[r2SCAN meta-GGA] CaLaRu2Si2 [P4mm, tetragonal]: real permittivity ε′ at 633 nm = 7.8, ε_2 at 633 nm = 22
[r2SCAN meta-GGA] CdCu2Sc3 [P4/mmm, tetragonal]: C_abs/V of a small sphere in water (400–700 nm) = 23 μm²/μm³, C_abs/V of a small sphere in water (700–1350 nm) = 10 μm²/μm³
[r2SCAN meta-GGA] Mn2Te3 [P21/m, monoclinic]: elastic stiffness C44 = 13.7 GPa, elastic stiffness C55 = 14.8 GPa, elastic stiffness C66 = 13.7 GPa, elastic stiffness C15 = 2.3 GPa, elastic stiffness C25 = 0.9 GPa, elastic stiffness C35 = 2.2 GPa
[r2SCAN meta-GGA] Al12Mg3Zn [P4/mmm, tetragonal]: wavelength at the reflectance minimum = 720 nm, R at the reflectance dip = 77 %
[HSE06 hybrid DFT] NaBaIrF6 [P312]: computed energy gap = 4.7 eV
[r2SCAN meta-GGA] IrPtZr2 [Pmc21, orthorhombic]: B_0 = 178 GPa
[r²SCAN+U] Cu3NbNi4O12 [Cm, monoclinic]: volume dependence of the magnetic moment, ∂ln m/∂ln V = 0.51, K = 189 GPa
[r2SCAN meta-GGA] Ba2Ga3Ge4Zn [P-4m2, tetragonal]: Im ε_inter at ħω = 3 eV = 20, Im ε_inter at ħω = 5 eV = 6.9
[r2SCAN meta-GGA] As2InPd7Te2 [I4/mmm, tetragonal]: Te 5p orbital occupancy per atom = 4.1, tellurium 5p band centre (filled states only, Fermi level at zero) = -3.35 eV
[r2SCAN meta-GGA] Ga3La4Zn [I4/mmm, tetragonal]: mean net atomic charge of La from Bader analysis = 1.20 e, mean net atomic charge of Zn from Bader analysis = -0.94 e, mean net atomic charge of Ga from Bader analysis = -1.29 e
[r2SCAN meta-GGA] Cu2O5Sr2 [Ima2, orthorhombic]: elastic stiffness C11 = 112 GPa, elastic stiffness C12 = 101 GPa, elastic stiffness C13 = 91.6 GPa, elastic stiffness C22 = 160 GPa, elastic stiffness C23 = 66.2 GPa, elastic stiffness C33 = 182 GPa
[r2SCAN meta-GGA] Al9La2Rh3 [C2/c, monoclinic]: Rh–Al nearest-neighbor distance = 2.60 Å, La–Al nearest-neighbor distance = 3.09 Å
[HSE06 hybrid DFT] Li2O13Ti6 [C2/m, monoclinic]: computed energy gap = 4.6 eV [lab value: band gap = 3.52 eV (powder)]
[r2SCAN meta-GGA] Al4AuY5 [P4/mmm, tetragonal]: Im ε_inter at ħω = 0.5 eV = 36, Im ε_inter at ħω = 0.75 eV = 35, Im ε_inter at ħω = 1 eV = 27, Im ε_inter at ħω = 1.25 eV = 27, Im ε_inter at ħω = 1.5 eV = 33, Im ε_inter at ħω = 2 eV = 27
[r2SCAN meta-GGA] Al3Ba4Ge5 [P-6m2, hexagonal]: computed energy gap = 0.0 eV
[r²SCAN+U+rVV10] AuBr6Mn [C2/m, monoclinic]: formation enthalpy = -0.5 eV per atom